[HSE06 hybrid DFT] tetragonal Al1 B1 Cu2 Se4 (I4̄, tetragonal): computed bandgap = 2.6 eV
[HSE06 hybrid DFT] monoclinic K2 Pr1 S4 Sb1 (Cm, monoclinic) (remark: 4f levels left out): computed bandgap = 1.4 eV
[HSE06 hybrid DFT] tetragonal Ga1 P2 Tl1 (I4̄2d, tetragonal): computed bandgap = 1.0 eV
[vdW-DF3-opt2] trigonal ordered GaSiAsTe₀.₅Se₀.₅ (P3m1, trigonal): computed bandgap = 0.3 eV
[HSE06 hybrid DFT] zinc blende gallium antimonide: computed bandgap = 0.8 eV; vs experiment: band gap = 0.7 eV (zincblende, 300 K)
[HSE06 hybrid DFT] trigonal ordered HgTa₀.₅Nb₀.₅O₃ (P3, trigonal): computed bandgap = 3.2 eV
[r2SCANh] orthorhombic Mo1 O6 Ti1 Zn1 (P2₁2₁2, orthorhombic): computed bandgap = 3.5 eV
[HSE06 hybrid DFT] LuBiB15C11N15H26Te3 (P1): computed bandgap = 1.8 eV
[DFT (PBEsol)] monoclinic Cs1 F2 Nb1 O2 (Pc, monoclinic): computed bandgap = 2.6 eV
[r2SCAN+rVV10] monoclinic Cl2 Hg2 In4 O2 S5 (Pm, monoclinic): computed bandgap = 0.9 eV
[HSE06 hybrid DFT] cubic Ba4 Mo6 O19 (I23, cubic): computed bandgap = 1.6 eV
[DD-RSH-CAM with spin-orbit coupling] rhombohedral Ba1 O6 Sn1 W1 Zn1 (R3m, rhombohedral): computed bandgap = 3.9 eV
[r2SCANh] CdZnSiTe4 (I-4): computed bandgap = 1.8 eV
[HSE06 hybrid DFT] orthorhombic ordered Sn₀.₅Ge₀.₅Se₀.₅S₀.₅ (Pmc2₁, orthorhombic): computed bandgap = 0.8 eV
[r2SCAN meta-GGA] rhombohedral Ca1 Hf3 Lu4 N8 (R3̄m, rhombohedral): computed bandgap = 0.0 eV
[GW (G0W0@r2SCAN)] orthorhombic Bi1 O4 Sc1 (Cmmm, orthorhombic), start: r²SCAN: computed bandgap = 1.9 eV
[HSE06 hybrid DFT] monoclinic Co1 Fe2 Ga1 N12 Sn4 Zn4 (C2, monoclinic): computed bandgap = 1.8 eV
[an optimally tuned hybrid with spin-orbit coupling] triclinic ordered Cs₂Te₁.₅S₁.₅ (P1, triclinic): computed bandgap = 2.3 eV
[r2SCAN meta-GGA] trigonal Ba1 Mg1 O12 Sn2 Te2 (P312, trigonal): computed bandgap = 3.2 eV
[HSE06 hybrid DFT] orthorhombic Au1 Na2 P1 (Cmcm, orthorhombic): computed bandgap = 0.8 eV
[HSE06 hybrid DFT] K3Sb7O9S3 (P63): computed bandgap = 2.5 eV; vs experiment: optical gap = 2.25 eV (cetineite, single crystal, 298 K, photoconductivity onset)
[HSE06 hybrid DFT] AlTe (P-3m1): computed bandgap = 1.5 eV
[r2SCAN meta-GGA] tetragonal B1 Nb2 (I4/m, tetragonal): computed bandgap = 0.0 eV
[HSE06 hybrid DFT] rhombohedral lanthanum metaborate (LaB₃O₆) (R3, rhombohedral): computed bandgap = 7.2 eV